Calculated properties

At the DFT-r2SCAN level, AsBInSb (R3m, No. 160) (remark: doubtful: the gap is so narrow that the bands may be inverted) shows an electron effective mass of 0.06 m0.
According to DFT-PBEsol, zinc blende SZn (F-43m, No. 216) ((001) biaxial strain, ε = -2.4%) has a cell volume per atom of 18.8 Å^3/atom. When unstrained SZn (F-43m) is measured, the volume is 19.78 Å³/atom (diffraction).
According to DFT-r2SCAN, a sheet of VS2 has a magnetization M of 0.29 μ_B/atom.
According to DFT-PBE, the barium lead vanadium selenide BaPbV2Se6 (P-6m2, No. 187) has a lattice parameter a of 6.952 Å, a c-axis length of 5.907 Å, a density of 6.181 g cm⁻³, an average distance from each atom to its closest neighbor of 2.702 Å, a shortest V–neighbor distance in the first coordination shell of 2.504 Å and a longest center-to-vertex distance in the V coordination polyhedron of 2.516 Å.
At the DFT-PBE level, TaV2MoSe6 (R3) (+2.25% biaxial strain in the (0001) plane) (remark: doubtful) shows a perpendicular strain ε_⊥ along the (0001) normal of -2.487 %.
According to DFT-r2SCAN, CGa2O (P3m1, No. 156) (ε_[11-20] = -1.5%, uniaxial) has a D(E) averaged from about 0.2 eV below to about 0.2 eV above E_F of 0.097 states/eV per atom.
According to DFT-r2SCAN, the barium tantalum lead oxide Ba3TaPb2O9 (P4/mmm, No. 123) has a cell volume per atom of 15.7 Å^3/atom.
At the mBJ level, Zn2GaAl3O8 (R-3m) (remark: doubtful) shows a hole effective mass (harmonic mean over directions) of 1.473 m0.
According to rigid-ion Morse (force field), rhombohedral BaTiO3 (R3m) (+4.5% biaxial strain in the (0001) plane) (remark: doubtful) has a strain energy of 54.55 meV per atom and an average in-plane stress (σ_xx + σ_yy)/2 (tensile > 0) of 13.95 GPa.
According to HSE06@PBE, ordered Cd0.25Mg0.75S0.5Se0.5 (Cmm2, No. 35) (+1.5% (001) biaxial strain, out-of-plane dimension fixed) has a calculated band gap of 3.04 eV.
According to DFT-PBE, the iron aluminum fluoride FeAl2F9 (P-3m1, No. 164) ((0001) biaxial strain, ε = -2%) has a lattice parameter a of 5.183 Å, a c-axis length of 6.646 Å, a density of 3.015 g cm⁻³, an average distance from each atom to its closest neighbor of 1.830 Å, a shortest Fe–neighbor distance in the first coordination shell of 1.942 Å and a longest center-to-vertex distance in the Fe coordination polyhedron of 1.942 Å.
According to r2SCAN+D3(BJ), 2H-S2Sn (ε_[1-100] = +0.5%, uniaxial) has a calculated E_g^dir of 2.244 eV. In the lab, unstrained S2Sn (CdI2 type, P-3m1) shows a smallest direct gap of 2.88 eV (single crystal, forbidden direct transitions, optical absorption).